DFT results

Calculations on TiCuAl in #63 with DFT-PBE yield a largest atomic moment of 0.79 μB, a magnetisation of 0.29 T, a size of the spin polarisation at Fermi level of 18 % and a lead of parallel spins over the best other order of 13 meV per magnetic atom.

Calculations on HgCdP8 in #2 with DFT-r2SCAN yield a computed band gap of 0.88 eV.

With DFT-PBE, we obtain for cubic zirconium(III) nitride a volume of 12.1 Å³ per atom. Measurements on it find a volume of 11.99 Å³/atom (diffraction).

With DD-r²SCANH with spin-orbit coupling, we obtain for Ba2Zn(BO3)2 in #166 an excess of the least direct gap over the band gap by DD-r2SCANH of 0.00 eV.

With DFT-HSE06, we obtain for Y(OH)2F in #11 a computed band gap of 6.54 eV.

Calculations on La4RhCl5 in Immm with r²SCAN+rVV10 yield a density of 4.99 g/cm³, an energy above competing phases of 38 meV/atom, a cohesive energy of 5.03 eV/atom and a states at Fermi level of 0.48 per eV per atom.

With DFT-r2SCAN, we obtain for EuMoO3N in #9 a net magnetic moment of 1.00 μB per atom.

With r²SCAN+U, we obtain for BaNiO2 in #152 a largest atomic moment of 1.59 μB, a magnetisation of 0.35 T and a lead of parallel spins over the best other order of 2.5 meV per magnetic atom.

With DFT-r2SCAN, we obtain for Mn2Os2Al in I4/mmm a net magnetic moment of 0.00 μB per atom.

Calculations on Lu6Ni9Zn14 in #225 with DFT-r2SCAN yield a formation energy of -0.39 eV per atom.

Calculations on FeF3 (ferric fluoride) in #182 with DFT-r2SCAN yield a volume of 11.7 Å³ per atom. In experiments on FeF3 (R-3c), the volume is 12.98 Å³/atom (diffraction).

Calculations on Cs2NaSb in #216 with r²SCAN+rVV10 yield a formation energy of -0.53 eV per atom.

Calculations on Zn2SiS4 in #111 with r²SCANh yield a computed least direct gap of 3.77 eV, a density of 3.38 g/cm³ and an energy above competing phases of 36 meV/atom.

Calculations on Cs2Te in Fm-3m with PBEsol, harmonic yield a lowest optical phonon at Γ (negative if imaginary) by PBEsol of 54 cm⁻¹, a highest phonon at Γ without the LO shift by PBEsol of 74 cm⁻¹, a lowest phonon among the waves that double the cell (negative if imaginary) by PBEsol of 25 cm⁻¹, a most imaginary phonon (negative, or 0 if there is none) by PBEsol of 0 cm⁻¹, a top of the phonon spectrum by PBEsol of 97 cm⁻¹ and a mean phonon frequency by PBEsol of 53 cm⁻¹.

With DFT-PBE, we obtain for LiMgCuSi in #216 a density of 3.65 g/cm³, an energy above competing phases of 68 meV/atom, a cohesive energy of 2.97 eV/atom and a states at Fermi level of 0.13 per eV per atom.

Calculations on Cs2AuSn in F-43m (no spin) with DFT-r2SCAN yield a formation energy of -0.29 eV per atom.

Calculations on MgS (magnesium monosulfide) in #136 with DFT-HSE06 yield a computed band gap of 4.49 eV.

With DFT-r2SCAN, we obtain for LiCrS in #216 a volume of 16.0 Å³ per atom.

Calculations on Fe4SiO5(PO4)F in #9 with r²SCAN+U yield a largest atomic moment of 3.93 μB, a magnetisation of 0.00 T and a lead of parallel spins over the best other order of -68 meV per magnetic atom.

Calculations on B1 thallous chloride with r²SCAN+rVV10 yield a volume of 32.2 Å³ per atom. In experiments on TlCl (Pm-3m), the volume is 29.68 Å³/atom (diffraction).

With DFT-r2SCAN, we obtain for CaReSiO5 in #15 a density of 5.78 g/cm³ and a cohesive energy of 6.15 eV/atom.

Calculations on Mg2PN3 in #9 with DFT-r2SCAN yield a formation energy of -1.04 eV per atom.

Calculations on Ni2Mn3O8 in C2/m (transition: Curie) with r²SCAN fit to orders, Monte Carlo yield a Curie temperature by the fit to orders of 296 K.

Calculations on InSnTe in #166 with DFT-HSE06 yield a computed least direct gap of 0.28 eV.